| compound | symmetry | case | functional | remark | result | expt. |
|---|---|---|---|---|---|---|
| Ge$_2$SSe | - | sheet | WC | - | lowest optical phonon at the zone centre (negative if imaginary) 73.32 cm⁻¹ | - |
| B1 hafnium carbide | - | - | PET-OMAD-S (machine-learned potential) | - | shear modulus (Hill average) 160.0 GPa; Young's modulus (Hill average) 388.8 GPa; elastic constant C11 513.5 GPa; elastic constant C12 84.03 GPa; elastic constant C44 131.2 GPa; Poisson's ratio (Hill average) 0.215 | shear modulus 193 GPa (300 K), Young's modulus 460 GPa, C11 500 GPa (B1 NaCl, 298 K), C12 114 GPa (B1 NaCl, 298 K), C44 180 GPa, Poisson's ratio 0.17 (298 K) |
| KLiTaNbO$_6$ | R3, rhombohedral | - | DFT (LDA) | doubtful | hole mass (harmonic mean over directions) 2.421 m_e | - |
| tungsten sulfoselenide | P-6m2, hexagonal | -2.4% equibiaxial strain in (0001) | HSE06@PBE | - | theoretical band gap 1.01 eV | WSeS (P3m1): optical gap 1.9 eV (film, 1 layer, 0 K, photoluminescence) |
| Sr$_6$SiGeO$_2$ | Imm2, orthorhombic | - | DFT-PBEsol | - | lattice constant a 7.059 Å; lattice constant b 10.00 Å; lattice constant c 7.099 Å; density 4.363 g/cm³; mean distance to the nearest neighbour 2.650 Å | - |
| titanium orthosilicate | F-43m, cubic | in the unit cell of ZrSiO$_4$ | DFT-PBEsol | - | theoretical band gap 3.40 eV | - |
| Ge3N4 | P31c | - | PET-OMat-S (machine-learned potential) | - | volume 12.8 Å³ per atom | - |
| GeSb$_2$Se$_4$ | I-4m2, tetragonal | pressure: 4 GPa | DFT-PBEsol | - | change in volume -5.907 % | - |